Zn2AsBr (No. 156), under biaxial strain of +1.5% in the (11-20) plane by PET-MAD-S 1.6 (machine-learned potential) → volume 26.2 Å3/atom
Cs2RbPb3I9 (No. 164) by PBE → volume 52.2 Å3/atom
ordered GeS0.25Se0.75 (No. 4), -1.2% [010] uniaxial strain by rev-vdW-DF2 → volume 22.7 Å3/atom
ordered GaAs0.2Sb0.8 (No. 160) by PET-OMAD-S (machine-learned potential) → volume 27.3 Å3/atom
ordered HfS1.2Se0.4Te0.4 (No. 8), +2% [100] uniaxial strain by PBE+D3(BJ) → volume 24.1 Å3/atom
ordered KCl0.5Br0.5 (No. 166), under biaxial strain of -1.6% in the (0001) plane by PBE → volume 34.3 Å3/atom
WGeSi (No. 63) by r²SCAN → volume 14.3 Å3/atom
hcp Y (P63/mmc) by LDA → volume 30.1 Å3/atom; vs expt.: volume 33.18 Å³/atom (diffraction)
copper (Cu) (No. 63) by SevenNet-l3i5 (machine-learned potential) → volume 12.4 Å3/atom; vs expt.: Cu (Fm-3m): volume 11.60 Å³/atom (diffraction)
Zr2CN (No. 2) by PBEsol → volume 12.4 Å3/atom
ordered Ga0.75Al0.25N (No. 8), +2.4% [001] uniaxial strain by PET-OMAD-S (machine-learned potential) → volume 11.3 Å3/atom
Ti2Nb3VN6 (P3m1), +3% biaxial strain in the (0001) plane by PET-OMat-S (machine-learned potential) → volume 10.4 Å3/atom
Sn2GeSiO8 (C2), +1.5% uniaxial strain along [100] by RPBE → volume 17.3 Å3/atom
H2Sb2HfO6 (No. 164), external pressure of 6 GPa by CHGNet 0.3.0+D3(BJ) (machine-learned potential) → volume 12.4 Å3/atom
damiaoite (PtIn2) by optB88-vdW → volume 22.6 Å3/atom; vs expt.: volume 21.37 Å³/atom (diffraction)
Cd2NF (No. 166), +1.5% [0001] uniaxial strain by PET-OMat-S (machine-learned potential) → volume 15.4 Å3/atom
zinc sulphide (ZnS) (No. 216), external pressure of 12 GPa by PBE → volume 18.0 Å3/atom; vs expt.: ZnS (F-43m) at ambient pressure: volume 19.78 Å³/atom (diffraction)
Mo2S3Se (P3m1) by MACE-MPA-0+D3(BJ) (machine-learned potential) → volume 18.3 Å3/atom
Ge2BiSb3Te8 (No. 6) by PBEsol → volume 29.3 Å3/atom
molybdenum phosphide (MoP) (No. 129) by PET-OMAD-S (machine-learned potential) → volume 13.6 Å3/atom; vs expt.: MoP (P-6m2): volume 14.35 Å³/atom (diffraction)
BaPbHf2O6 (No. 123) by LDA → volume 13.8 Å3/atom
ordered AlTa0.5Nb0.5O4 (No. 71) by PBE → volume 10.6 Å3/atom
Pb2NbSnO6 (No. 123) by PBE → volume 14.1 Å3/atom
GaBP2 (No. 160) by PBE → volume 16.1 Å3/atom
B1 rubidium chloride, external pressure of 4.5 GPa by MACE-MPA-0 (machine-learned potential) → volume 30.7 Å3/atom; vs expt.: RbCl (Fm-3m) at ambient pressure: volume 35.60 Å³/atom (diffraction)
ordered Sr0.5Ca0.5AlO3 (No. 123), +1.5% [001] uniaxial strain by MACE-MPA-0 (machine-learned potential) → volume 11.2 Å3/atom
MgSn3Cd2O6 (No. 99), external pressure of 1.5 GPa by SevenNet-l3i5+D3(BJ) (machine-learned potential) → volume 15.0 Å3/atom
WNi (P4/mmm), -1.6% biaxial strain in the (001) plane by CHGNet 0.3.0 (machine-learned potential) → volume 13.1 Å3/atom
copper gallium oxide (CuGaO2) (No. 36), under biaxial strain of +1% in the (001) plane by rev-vdW-DF2 → volume 11.8 Å3/atom; vs expt.: unstrained CuGaO2 (R-3m): volume 11.32 Å³/atom (diffraction)
hexagonal gadolinia by PBEsol → volume 13.9 Å3/atom; vs expt.: Gd2O3 (Ia-3): volume 15.70 Å³/atom (diffraction)
GdPd2Cd4 (P42/mnm) by PBE+U → volume 21.8 Å3/atom
diplatinum silicide (Pt2Si) (No. 225) by r²SCAN → volume 15.4 Å3/atom; vs expt.: Pt2Si (I4/mmm): volume 15.49 Å³/atom (diffraction)